Ti12Cu3Ni (I4/mmm) by HSE06 -> V/N 15.6 Å3/atom
silver(I) dicyanamide (AgC2N3) (Pnma), pressure: 6 GPa by PET-MAD-S 1.6 (machine-learned potential) -> V/N 11.9 Å3/atom; vs measured: AgC2N3 (Pnma) at ambient pressure: volume 14.53 Å³/atom (diffraction)
Nb2CoCu (I4/mmm), +3% axial strain in the [110] direction by HSE06 -> V/N 14.6 Å3/atom
CrCu5 (C2/m) by r2SCAN -> V/N 12.1 Å3/atom